[r2SCAN] WMoRhPt intermetallic [Pmmm, no. 47]: volume = 14.9 Å³/atom
[PBEsol] HgHfO3 (mercury hafnium oxide) [R-3c, no. 167]: volume = 12.9 Å³/atom
[LDA] SrIrGa3 [I4mm]: volume = 19.4 Å³/atom
[OFR2] InTe-II: volume = 29.2 Å³/atom; vs lab value: volume = 29.22 Å³/atom (diffraction)
[r2SCAN] GeSn4SeTe4 [I4mm, no. 107]: volume = 30.7 Å³/atom
[SevenNet-l3i5 (machine-learned potential)] TaNi2Ga [Fm-3m]: volume = 13.4 Å³/atom; vs lab value: volume = 13.05 Å³/atom (diffraction)
[MACE-MPA-0 (machine-learned potential)] AuGaS2 [P42/m]: volume = 30.8 Å³/atom
[Stillinger-Weber (force field)] Hg3ZnSTe3 [R3m, no. 160]: volume = 30.0 Å³/atom
[r2SCAN] TlInO2 (thallium indium oxide) [R-3m, no. 166]: volume = 15.5 Å³/atom
[PBEsol] Au3ZnAl2 intermetallic [P4/mmm, no. 123]: volume = 15.8 Å³/atom
[vdW-DF2] Ag2CuTaTe4 [P-42m], at 1.5 GPa: volume = 32.3 Å³/atom
[PBEsol] Sc2InN3 (scandium indium nitride) [Immm, no. 71], +1% uniaxial strain along [100]: volume = 11.7 Å³/atom
[PBEsol+D3(BJ)] SrCO3 [R3m, no. 160], +2% uniaxial strain along [1-100]: volume = 12.1 Å³/atom; vs lab value: unstrained SrCO3 (Pnma): volume = 12.76 Å³/atom (diffraction)
[PBEsol] AgInTe2 [I-42d], -2.4% biaxial strain in the (100) plane: volume = 32.5 Å³/atom; vs lab value: unstrained AgInTe2 (I-42d): volume = 33.02 Å³/atom (diffraction)
[PET-OMat-S (machine-learned potential)] TiNb6Ga intermetallic [Amm2, no. 38]: volume = 17.8 Å³/atom
[HSE06+D3(BJ)] ZrNbSe2Te2 [P2/m, no. 10]: volume = 23.5 Å³/atom